Simulation summary

Formula  Symmetry  Case  Functional  Remark  Result  experiment
orthorhombic LaTaN2O  Fmmm  biaxial ε∥ = +1.5%, (001) plane  DFT (r2SCAN)  -  conduction-band effective mass 0.38 m_0  -
CsCl-type LaIn  Pm-3m  -  DFT (PBEsol)  -  c44 41.08 GPa; Poisson's ratio from the Hill-averaged bulk and shear moduli 0.321; aggregate compressional wave velocity VP 3.421 km s⁻¹; polycrystalline transverse sound velocity 1.756 km s⁻¹; Debye temperature from elastic constants 189.4 K  -
tetragonal Cu9Zn2Ge  P4/mmm  -  hybrid DFT (HSE06)  -  wavenumber of the lowest-lying optical phonon at the Brillouin zone centre (negative if imaginary) 87.22 cm-1  -
orthorhombic Cs2SeS2  Cmc21  -1% [001] uniaxial strain  DFT (PBEsol)  -  cell volume per atom 33.1 Å³/atom  -
trigonal NiTi  P-3  +2.25% shear deformation between [0001] and [1-100]  hybrid DFT (HSE06)  -  mean density of states in a window of roughly ±0.4 eV centred on EF 0.725 states/eV per atom  -
monoclinic Sn3SeTe2  C2/c  biaxial ε∥ = -1.6%, (001) plane  DFT (r2SCAN)  -  cell volume per atom 30.2 Å³/atom  -
tetragonal niobium arsenide  I41md  +1.5% shear deformation between [100] and [001]  MACE-MPA-0 (machine-learned potential)  -  total energy per atom referenced to zero strain 1.146 meV atom⁻¹; shear stress σs 1.402 GPa  -
monoclinic Rh3AgCu4  P2/m  -  DFT (r2SCAN)  doubtful: it includes the strain energy of another functional's geometry  formation energy 0.10 eV atom⁻¹  -
trigonal InGa5AsSb5  P3m1  in the InAl5AsSb5 lattice  DFT (r2SCAN)  -  mean nearest-neighbor separation 2.636 Å; mean distance d_avg of the 4 nearest atoms from the Ga site 2.662 Å  -
hexagonal ScHfN  P-6m2  at a pressure of 2.5 GPa  DFT (r2SCAN)  -  mean density of states in a window of roughly ±0.2 eV centred on EF 0.350 states/eV per atom  -
double perovskite Ba2MgUO6  -  biaxial ε∥ = +3%, (111) plane  DFT (PBEsol)  -  cell volume per atom 15.1 Å³/atom  -
Pd8Al  I4/mmm  -  MACE-MPA-0 (machine-learned potential)  -  G_Hill 45.71 GPa; Hill-averaged Young's modulus 124.7 GPa; c11 236.4 GPa; c12 88.37 GPa; c13 136.8 GPa; c33 174.4 GPa  -
rhombohedral YAl3O6  R-3  -  DFT (PBEsol)  without LO-TO splitting  highest Γ-point phonon frequency 702 cm-1  -
trigonal CdZn2Se3  P3m1  -  B1WC  -  calculated energy gap 1.70 eV  -
monoclinic Pb4Bi4Se5Te5  Pm  -  DFT-LDA  -  calculated direct gap Eg,dir 0.517 eV  -
2H-YCuO2  -  -  DFT (r2SCAN)  -  calculated direct gap Eg,dir 3.058 eV  -
monoclinic ZrTi3O8  Pm  -  WC  -  reciprocal of the direction-averaged inverse hole effective mass 1.470 m_0  -
triclinic Sb4O2S2TeSe  P-1  P-1 chemical order, 67% hetero-pairs  r2SCAN+D3(BJ)  -  mass per unit volume 5.517 g/cc; mean nearest-neighbor separation 2.332 Å; a 6.104 Å; unit cell dimension b 8.188 Å; cell parameter along the c axis 10.85 Å  -
triclinic C4H5BrN2O  P-1  -  HSE06+D3  -  cell volume per atom 11.3 Å³/atom  volume = 11.53 Å³/atom (293 K, diffraction)
Mn7Ge  Fm-3m  -  TM  -  mean density of states in a window of roughly ±0.2 eV centred on EF 1.103 states/eV per atom; spin polarization near EF -43.62 %; largest local magnetic moment (spin contribution) 3.530 Bohr magnetons  -
tetragonal In5P4Sb  I-4m2  +0.75% [001] uniaxial strain  PET-MAD-S 1.6 (machine-learned potential)  -  cell volume per atom 27.4 Å³/atom  -
PbGe2Cl6  C2/m  -2% uniaxial strain along [100]  r2SCAN+rVV10  -  a 12.71 Å; unit cell dimension b 7.780 Å; cell parameter along the c axis 5.961 Å; mass per unit volume 3.354 g/cc; mean nearest-neighbor separation 2.398 Å; minimum first-shell distance around Ge 2.334 Å  -
orthorhombic V2CSn  Ama2  -  hybrid DFT (HSE06)  -  calculated energy gap 0.00 eV  -
monoclinic C5H8NO3PS  P21/c  -  r2SCAN+D4  doubtful  reciprocal of the direction-averaged inverse hole effective mass 4.930 m_0  -